SnMo2Se5 (P-1) by r2SCAN+rVV10 => energy of formation -0.67 eV/atom
AgGeF3 (P2_1/c) by DFT (r2SCAN) => energy of formation -1.93 eV/atom
Th2TeS (P6_3/mmc) by r2SCAN+rVV10 => energy of formation -1.64 eV/atom
Sc3CrC4 (P63/mmc) by DFT (r2SCAN) => energy of formation -0.41 eV/atom
In2WN4 (P4_122) by DFT (r2SCAN) => energy of formation -0.09 eV/atom
Na7TaMo4Tc3O24 (P1) by r2SCAN+U => energy of formation -2.10 eV/atom
AlB (R-3m) by DFT (r2SCAN) => energy of formation 0.22 eV/atom
NbCo3P2 (P2_1/m) by r2SCAN+rVV10 => energy of formation -0.70 eV/atom
TiNb3Fe4Al16 (P4/mmm) by DFT (PBEsol) => energy of formation -0.37 eV/atom
GaAl4N5 (I-4) by DFT (r2SCAN) => energy of formation -1.42 eV/atom
Ta3SiBi2 (P4/nmm) by r2SCAN+rVV10 => energy of formation -0.03 eV/atom
Ti2VGa (F-43m) by DFT (r2SCAN) => energy of formation -0.22 eV/atom
InThMo2N5 (P2_1/m) by DFT (r2SCAN) => energy of formation -0.69 eV/atom
Cu3Fe2O6 (Im-3m) by r2SCAN+U => energy of formation -1.10 eV/atom
SnSiF (P-3) by r2SCAN+rVV10 => energy of formation -1.26 eV/atom
RbCuMnSe2 (I-4m2) by DFT (r2SCAN) => energy of formation -0.96 eV/atom
KCN (P4mm) by DFT (r2SCAN) => energy of formation -0.33 eV/atom; vs experiment: KCN (Fm-3m): formation enthalpy = -112 kJ/mol (298 K)
MnScF7 (Imma) by r2SCAN+U => energy of formation -3.24 eV/atom
Ti3O5 (Cmc2_1) by r2SCAN+U => energy of formation -3.22 eV/atom; vs experiment: Ti3O5 (C2/m): formation enthalpy = -2459 kJ/mol (298 K, Kubaschewski thermochemical tables)
Ca2Cu5N3 (Pmmm) by DFT (r2SCAN) => energy of formation -0.24 eV/atom
TiMnH (P4/nmm) by DFT (r2SCAN) => energy of formation -0.30 eV/atom
CsSr4YAs4 (P6_3/mmc) by DFT (r2SCAN) => energy of formation -1.04 eV/atom
SbTe3 (R-3m) by r2SCAN+rVV10 => energy of formation 0.03 eV/atom
InO (I4/mmm) by r2SCAN+U => energy of formation -1.62 eV/atom
Pt2Ga2Te5 (P3m1) by r2SCAN+rVV10 => energy of formation -0.41 eV/atom
ZnMnO2 (I-42d) by DFT (r2SCAN) => energy of formation -1.75 eV/atom
CuTaF8 (P2/c) by r2SCAN+rVV10 => energy of formation -2.74 eV/atom
Nb2Ni3P4 (Pnma) by r2SCAN+rVV10 => energy of formation -0.82 eV/atom
GeSeS3 (Cmcm) by r2SCAN+rVV10 => energy of formation -0.16 eV/atom
SrLaFe3O7 (Cmm2) by r2SCAN+U => energy of formation -2.40 eV/atom
Y2Mn3Ru3Al2B2 (Cm) by DFT (r2SCAN) => energy of formation -0.42 eV/atom
Ag2Mg2O3 (I41/amd) by r2SCAN+rVV10 => energy of formation -1.53 eV/atom